Computed values

Calculations on BaAlSiH (P3m1) with DFT (PBEsol) yield an elastic constant C44 of 44.75 GPa, a highest zone-centre vibration of the computed cell of 1234 cm⁻¹, a Poisson's ratio (Hill average) of 0.193, a longitudinal speed of sound in a polycrystal of 5.242 km/s, a transverse speed of sound in a polycrystal of 3.235 km/s and an elastic Debye temperature of 389.4 K. Calculations on YScInN3 (P3m1) with PET-OMAD-S (machine-learned potential) yield an elastic constant C44 of 80.83 GPa, a Poisson's ratio (Hill average) of 0.266, a longitudinal speed of sound in a polycrystal of 6.954 km/s, a transverse speed of sound in a polycrystal of 3.927 km/s and an elastic Debye temperature of 558.4 K. With DFT-LDA, we obtain for elemental rubidium (Im-3m) an elastic constant C44 of 2.42 GPa and a Poisson's ratio (Hill average) of 0.380. Experimentally, it has a C44 of 1.7 GPa (bcc, 298 K) and a Poisson's ratio of 0.29 (bcc). With PET-OMAD-S (machine-learned potential), we obtain for ZnAlInSe4 (I-4) an elastic constant C44 of 27.56 GPa, a highest zone-centre vibration of the computed cell of 356.8 cm⁻¹, an energy of mixing from ZnIn2Se4 and ZnAl2Se4 in the I-4 structure of 0.324 meV/atom, a Poisson's ratio (Hill average) of 0.253, a longitudinal speed of sound in a polycrystal of 3.594 km/s and a transverse speed of sound in a polycrystal of 2.066 km/s. Calculations on fluorite-type PtAl2 (Fm-3m) with DFT (PBE) yield an elastic constant C44 of 44.90 GPa, a Poisson's ratio (Hill average) of 0.363, a longitudinal speed of sound in a polycrystal of 4.814 km/s, a transverse speed of sound in a polycrystal of 2.232 km/s and an elastic Debye temperature of 288.3 K. Calculations on PtAg (P4/mmm) (constrained to the PtZn lattice) with DFT (PBEsol) yield an elastic constant C44 of 180.8 GPa, a Drude plasma energy (mean over directions) of 7.341 eV, a Drude plasma energy (in the basal plane) of 7.349 eV, a Drude plasma energy (along c) of 7.326 eV, a resistivity times mean free path, ρλ (mean over directions) of 7.165 10⁻¹⁶ Ω m² and a resistivity times mean free path, ρλ (in the basal plane) of 6.765 10⁻¹⁶ Ω m². With DFT (PBEsol), we obtain for ScCd (Pm-3m) (constrained to the AgCd lattice) an elastic constant C44 of 95.93 GPa and a Poisson's ratio (Hill average) of 0.349. Calculations on TiSiC2 (P3m1) with PET-OMAD-S (machine-learned potential) yield an elastic constant C44 of 66.63 GPa, a Poisson's ratio (Hill average) of 0.308, a longitudinal speed of sound in a polycrystal of 8.922 km/s, a transverse speed of sound in a polycrystal of 4.698 km/s and an elastic Debye temperature of 691.0 K. Calculations on Ti2NbCN2 (P3m1) with PET-OMat-S (machine-learned potential) yield an elastic constant C44 of 164.8 GPa, a Poisson's ratio (Hill average) of 0.263, a longitudinal speed of sound in a polycrystal of 8.683 km/s, a transverse speed of sound in a polycrystal of 4.926 km/s and an elastic Debye temperature of 749.8 K. With PET-OMAD-S (machine-learned potential), we obtain for C16 Al2Cu an elastic constant C44 of 29.26 GPa, a Poisson's ratio (Hill average) of 0.344, a longitudinal speed of sound in a polycrystal of 5.744 km/s, a transverse speed of sound in a polycrystal of 2.802 km/s and an elastic Debye temperature of 384.7 K. In the lab, it shows a Poisson's ratio of 0.34 (4.2 K, ultrasonic pulse-echo) and a Debye temperature of 402 K (single crystal, from elastic constants, pulse-echo-overlap elastic constants at 4.2 K). Calculations on KHgAs (P63/mmc) with PET-OMAD-S (machine-learned potential) yield an elastic constant C44 of 10.87 GPa, a Poisson's ratio (Hill average) of 0.250, a longitudinal speed of sound in a polycrystal of 2.966 km/s, a transverse speed of sound in a polycrystal of 1.712 km/s and an elastic Debye temperature of 183.4 K. Calculations on Hf2TaWN2 (P4mm) with PET-OMat-S (machine-learned potential) yield an elastic constant C44 of 65.07 GPa, a Poisson's ratio (Hill average) of 0.317, a longitudinal speed of sound in a polycrystal of 4.559 km/s, a transverse speed of sound in a polycrystal of 2.360 km/s and an elastic Debye temperature of 324.8 K.